First-principles data

Compound, Space group, System, Theory, Computed smallest direct gap [eV], measured
NaBeP, P4/nmm, "(100) surface, 13.1 Å film", HSE06 hybrid DFT, 1.998, -
monoclinic Sc₃BiS₆, "P2₁/m, #11", "(010) face, 5.6 Å film", DFT (PBEsol), 1.712, -
monoclinic ScBiSe₃, "P2₁/m, #11", "(010) face, 5.9 Å film", r2SCAN meta-GGA, 1.075, -
rhombohedral LaHCl₂, "R3m, #160", -, HSE06+D3, 5.769, -
monoclinic Sr₄SbBr₅, "C2/m, #12", -, DFT (PBEsol), 1.402, -
Hf2Zr3Se10, C2/m, "sheet, 1 layer", N12-SX, 1.294, -
orthorhombic ordered Mg₀.₅Cd₀.₅O, "Pmmn, #59", "(010) face, 6.7 Å film", HSE06 hybrid DFT, 2.967, -
tetragonal PbB₂Se₄, "I422, #97", "(100) face, 14.8 Å film", HISS+SOC, 2.032, -
rhombohedral ordered Cd₀.₅Hg₀.₅S, "R3̄m, #166", -, SG4, 0.921, -
Cd3Zn2Te5, Cm, -, HSE06 hybrid DFT, 1.670, "Zn0.40Cd0.60Te (alloy, F-43m): band gap = 1.84 eV (film, 4.5 K, exciton photoluminescence plus binding energy)"
monoclinic PbSnSSe, "Pm, #6", "isolated sheet, 2 layers", HISS, 0.776, -
orthorhombic FrRb₄H₅, "Immm, #71", "(100) face, 6.4 Å film", DFT (PBEsol), 1.651, -